Simulation summary

Within PBEsol, willemite-II Si3N4 (I-43d) (+2.4% biaxial strain in the (111) plane) is found to have a volume of 10.0 Å³/atom. Experimentally, unstrained Si3N4 (P63/m) has a volume of 10.42 Å³/atom (diffraction).

CoNi3Si8 (Cmmm) was studied in MACE-MPA-0 (machine-learned potential), where its volume equals 13.3 Å³/atom.

Within CHGNet 0.3.0 (machine-learned potential), B2 PtSc (Pm-3m, no. 221) is found to have a volume of 18.1 Å³/atom. Measurements on it find a volume of 17.48 Å³/atom (diffraction).

K2NiF4-type O4Sr2Ti (pressurized to 8 GPa) was studied in r2SCAN, where its volume equals 13.0 Å³/atom. Measurements on O4Sr2Ti (I4/mmm) at ambient pressure find a volume of 13.58 Å³/atom (diffraction).

Within PBEsol, LuNbO4 (P2/c, no. 13) ((001)-plane biaxial strain: +0.75%) is found to have a volume of 11.8 Å³/atom.

rock-salt PSc (Fm-3m, no. 225) was studied in PET-OMAD-S (machine-learned potential), where its volume equals 18.0 Å³/atom. In experiments on PSc (Fm-3m), the volume is 18.74 Å³/atom (diffraction).

AuAl2Bi2 (C2/c) (+1% uniaxial strain along [001]) was studied in MACE-MPA-0 (machine-learned potential), where its volume equals 24.6 Å³/atom.

Within PBEsol, LiNbO3 (P21/c, no. 14) (-1.5% [100] uniaxial strain) is found to have a volume of 11.9 Å³/atom. Measurements on unstrained LiNbO3 (R3c) find a volume of 10.62 Å³/atom (diffraction).

Within PBEsol, B2 AgMg is found to have a volume of 17.7 Å³/atom. In the lab, it shows a volume of 18.00 Å³/atom (diffraction).

Within r2SCAN, ordered Zr0.5Ti0.5O2 (Pmma, no. 51) is found to have a volume of 12.9 Å³/atom.

Ba3ZrTi2O9 (P4/mmm) (-1.5% biaxial strain in the (100) plane) was studied in SevenNet-0 (machine-learned potential), where its volume equals 13.7 Å³/atom.

Within PBEsol, Ag3AsO3 (R3c, no. 161) is found to have a volume of 13.8 Å³/atom.

Within SevenNet-l3i5 (machine-learned potential), Bh-ordered CoPt is found to have a volume of 13.7 Å³/atom. As measured, CoPt (P4/mmm) has a volume of 13.34 Å³/atom (diffraction).

Within EAM (force field), MoW5 (Cmmm) is found to have a volume of 15.9 Å³/atom.

Mn6IrNiN2 (P4/mmm) (at 2.5 GPa) was studied in MACE-MPA-0 (machine-learned potential), where its volume equals 10.7 Å³/atom.

Ru was studied in PBEsol, where its volume equals 13.3 Å³/atom. Experimentally, it has a volume of 13.55 Å³/atom (diffraction).